| Crystal | Space group | System | Theory | Remark | Result | experiment |
|---|---|---|---|---|---|---|
| alpha-Mg | - | - | GGA-PBEsol | - | D(E) averaged from about 0.2 eV below to about 0.2 eV above EF 0.411 states/eV per atom; mean Fermi speed 9.907 10⁵ m/s; Hill-averaged shear modulus GH 20.16 GPa; E_VRH 51.43 GPa; C11 63.90 GPa; C12 27.14 GPa | shear modulus = 17 GPa (hcp), Young's modulus = 44 GPa (hcp), C11 = 59.3 GPa (hexagonal, single crystal, 298 K), C12 = 26.2 GPa (experimental value quoted from the AIP Handbook) |
| RuTi | Pm3̄m | on the lattice of ZrRu | r²SCAN | - | D(E) averaged from about 0.2 eV below to about 0.2 eV above EF 0.241 states/eV per atom; mean Fermi speed 5.227 10⁵ m/s; Drude plasma energy ħω_p averaged over directions 3.516 eV; directionally averaged resistivity–mean free path product 24.52 10⁻¹⁶ Ω m² | - |
| AuTa | P4/mmm | - | PBE+SOC | - | D(E) averaged from about 0.2 eV below to about 0.2 eV above EF 0.695 states/eV per atom; mean Fermi speed 6.025 10⁵ m/s | - |
| HfN₃Nb₂ | I4/mmm | - | optB88-vdW | doubtful | D(E) averaged from about 0.2 eV below to about 0.2 eV above EF 0.409 states/eV per atom | - |